crystal	space group	case	functional	remark	result	measured
BaAs3	C2/m	-	HSE06	-	mean atomic volume 28.1 A^3/atom	-
ordered Ge3.5Si3.5C	Cm, no. 8	neutral hydrogen interstitial defect, 32-site supercell, all Δμ = 0 relative to the elemental phases	optB88-vdW	doubtful: it includes the strain energy of another functional's geometry	ΔEf 0.47 eV	-
alpha-PbO2-type manganous fluoride	-	cobalt incorporated on the manganese sublattice, substituted fraction x = 1/8	r²SCAN+rVV10	-	total spin magnetic moment of the cell 2 μ_B; maximum spin magnetic moment on a single atom 4.375 μ_B	-
ordered Hf1.5Zr0.5V2C3N	Pm, no. 6	-	HSE06	-	calculated bandgap energy 0.00 eV	-
Mg2Ir3Sb	P-3m1	(10-10) surface, 3.8 Å film	r2SCAN	-	mean density of states in a window of roughly ±0.2 eV centred on EF 0.927 states/eV per atom	-
Pt5Se4	P21/c	-	r2SCAN	-	formation enthalpy -0.37 eV atom⁻¹	formation enthalpy = -58 kcal/mol (298 K)
FeCa3N3 (001) surface	Cmcm, no. 63	12.4 Å slab	vdW-DF-cx	-	calculated bandgap energy 0.00 eV	-
NiBiF6	R-3, no. 148	-	MS0	-	mean density of states in a window of roughly ±0.4 eV centred on EF 0.252 states/eV per atom; maximum spin magnetic moment on a single atom 1.300 μ_B	-
NiCuAl3	P3m1	neutral Ni vacancy, 30-atom cell, from the pure elements	SCAN+rVV10	doubtful: it includes the strain energy of another functional's geometry	ΔEf 2.44 eV	-
Ag3SbS2Se2	C2, no. 5	-	HISS+SOC	doubtful	calculated widest band gap in the vicinity of the Fermi level 1.244 eV	-
BiSbSeTe2	R-3m, no. 166	2D sheet, N = 2 layers	HISS+SOC	-	calculated bandgap energy 0.37 eV	-
Rh2KP2 (100) surface	I4/mmm, no. 139	5.8 Å slab	r2SCAN	-	mean density of states in a window of roughly ±0.2 eV centred on EF 0.694 states/eV per atom	-
SnCaN2	R-3m, no. 166	-	HSE06	-	calculated widest band gap in the vicinity of the Fermi level 2.794 eV; calculated energy gap between occupied and unoccupied states 2.794 eV	band gap = 2.3 eV (UV-vis diffuse reflectance)
Hf5Co4Zn	P4/mmm	(110) surface, 4.4 Å film	PBEsol	-	vacuum work function 3.95 eV	-
Al3CuPt4Sr2	P-4m2, no. 115	zinc incorporated on the aluminum sublattice (4-fold site), substituted fraction x = 1/12	HSE06	-	mean density of states in a window of roughly ±0.4 eV centred on EF 0.363 states/eV per atom	-
Ir3YB2	P6/mmm, no. 191	-	PET-OMat-S (machine-learned potential)	-	modulus of rigidity (Hill average) 113.5 GPa; Hill-averaged Young's modulus 295.1 GPa; elastic modulus C11 426.0 GPa; elastic modulus C12 115.0 GPa; elastic modulus C13 208.4 GPa; elastic modulus C33 300.7 GPa	-
La2Se3 (dilanthanum triselenide)	P2_1/m, no. 11	-	rVV10	-	calculated widest band gap in the vicinity of the Fermi level 0.838 eV; calculated energy gap between occupied and unoccupied states 0.838 eV	La2Se3 (I-43d): band gap = 2.3 eV
ordered BeSn0.5Si0.5P2 (100) surface	I-4, no. 82	13.1 Å slab	r²SCAN+rVV10	-	electron affinity (EA) 5.10 eV	-
Cd3K3OCl8	P1, no. 1	dopants on nearby sites	PBEsol	-	total spin magnetic moment of the cell 2 μ_B; maximum spin magnetic moment on a single atom 0.839 μ_B; pair interaction energy E_int (negative values indicate attraction) -0.098 eV	-
SrCa2Te3	P-3m1	(11-20) surface, 13.6 Å film	PET-OMAD-S (machine-learned potential)	-	E_surf 0.62 J m⁻²	-
MgNiF5	C2/c	neutral Mg interstitial, 28-atom cell	CAM-B3LYP	not the ground state	calculated energy gap between occupied and unoccupied states 3.248 eV; total spin magnetic moment of the cell 8 μ_B; maximum spin magnetic moment on a single atom 2.333 μ_B	-
Rh5IrWV	Amm2, no. 38	-	r2SCAN	-	mean density of states in a window of roughly ±0.4 eV centred on EF 0.645 states/eV per atom; modulus of rigidity (Hill average) 157.5 GPa; Hill-averaged Young's modulus 403.5 GPa; W2IrRh5–V2IrRh5 mixing energy (Amm2 endmembers as reference) -3.776 meV/atom; ν (Hill average) 0.281; polycrystalline longitudinal sound velocity 6.047 km s⁻¹	-
YClBr2	C2/m, no. 12	2D sheet, N = 5 layers	optPBE-vdW	-	E_vac − E_VBM 7.57 eV	-
TaNb7	I4/mmm	(100) surface, 4.6 Å film	r²SCAN+SOC	-	vacuum work function 4.47 eV	-